- NiF3 (P312): r²SCAN+U ρ_calc 4.65 g/cm3, ΔE vs. competing phases 21 meV per atom
- U4BC3 (C2/m, #12): r²SCAN magnetization M 0.00 μ_B/atom
- EuSiB2O6 (R-3, #148): r²SCAN ρ_calc 4.86 g/cm3, ΔE vs. competing phases 83 meV per atom, cohesive energy 6.48 eV/atom
- CdLa2Li (Fm-3m, #225): r²SCAN magnetization M 0.17 μ_B/atom
- VCr2S4 (C2/m, #12): r²SCAN ρ_calc 3.98 g/cm3, cohesive energy 4.49 eV/atom
- MnCuSeBr (P4/nmm, #129): GGA-PBE maximum magnetic moment on an individual atom 3.55 Bohr magnetons, spontaneous magnetization 0.00 T, magnetic energy difference ΔE = E_other − E_FM (lowest-energy other order) -454.5 meV per magnetic atom
- Ti2Na2As2O (I4/mmm, #139): r²SCAN maximum magnetic moment on an individual atom 0.55 Bohr magnetons, spontaneous magnetization 0.00 T
- MnSr2N3 (P-62m, #189): a learned potential, on a structure that the potential relaxed and DFT didn't MLIP-relaxed volume (no DFT relaxation) 16.01 A^3/atom, E_f (MLIP energy and geometry, not DFT-relaxed) -0.510 eV/atom, machine-learned force field energy above the hull of competing phases (MLFF-optimised geometry, not optimised by DFT) 246 meV per atom
- Sn2PtSc2 (C2/m, #12): a learned potential, which relaxed it where DFT didn't average atomic volume at the MLIP-relaxed geometry 21.09 A^3/atom, formation energy from geometry optimization with a machine learning interatomic potential alone -0.851 eV/atom, energy above hull after MLIP-only relaxation 87 meV per atom
- BeNi2Co2 (I4/mmm, #139): r²SCAN computed band-gap energy 0.00 eV
- NbBa2TlO6 (Fm-3m, #225): HSE06 with spin-orbit coupling computed band-gap energy 3.78 eV
- Ag3Li8O8 (Pmm2, #25): GGA-PBE magnetization M 0.00 μ_B/atom
- rubidium iodate (R3m, #160): diffusion Monte Carlo on cohesion (with LDA's fixed nodes, against r²SCAN+rVV10) ΔE_coh (DMC − DFT) -0.25 eV/atom
- ZrTa2ReOs2 (P4/mmm), compare: mixture: LDA against the same mixture formation energy with respect to competing phases (LDA) 24 meV per atom
- aluminum orthophosphate (I-4, #82): r²SCAN ρ_calc 2.19 g/cm3, ΔE vs. competing phases 7 meV per atom, cohesive energy 5.91 eV/atom [measured: AlPO4 (hexagonal, P3121): density 2.59 g/cm³ (298 K)]
- ZnLi2SiS4 (Pc, #7): HSE computed min. direct gap 4.70 eV
- Mg2BaAs2 (I4/mmm, #139): r²SCAN+rVV10 V/N 25.5 A^3/atom
- Cs3Cr2H3F6 (Cm): r²SCAN+rVV10 magnetization M 0.00 μ_B/atom
- TlAtF6 (P3m1, #156): HSE computed min. direct gap 5.19 eV
- MgCaTe2 (P4/nmm, #129): r²SCAN+rVV10 V/N 29.1 A^3/atom
- Ga3PSe3 (Cmc21, #36): r²SCAN ρ_calc 4.81 g/cm3, cohesive energy 3.41 eV/atom
- BiCaF7 (P21/m, #11): r²SCAN V/N 15.8 A^3/atom
- CeLiCs2Br6 (Fm-3m, #225): r²SCAN ΔH_f -2.09 eV/atom
- KCoF4 (P21/m): r²SCAN+U ρ_calc 3.06 g/cm3
- Ag2BaO4 (Fmmm, #69): HSE computed band-gap energy 2.37 eV
- PdMnAs (P4/nmm, #129), double counting: fixed, kelvin: 600: PBEsol+DMFT at 600 K with a fixed double counting magnetic-ion share of the DMFT DOS at the gap edge where that share is smaller (0 if gapless or if a wide band sets the gap) 0.0 %
- Na3YbF6 (P-31c): r²SCAN computed min. direct gap 1.24 eV
- Sn4Co3Ta4 (P-43m, #215): r²SCAN bulk modulus K 158 GPa
- K2SiP2 (Ibam): HSE V/N 27.3 A^3/atom
- rutile FeF2 (P42/mnm): r²SCAN+U V/N 12.2 A^3/atom [measured: volume 12.16 Å³/atom (diffraction)]
- barium fluorozirconate (Fm-3m, #225): HSE ΔH_f -4.03 eV/atom
- V4MgO6 (C2/m, #12): r²SCAN+rVV10 magnetization M 0.00 μ_B/atom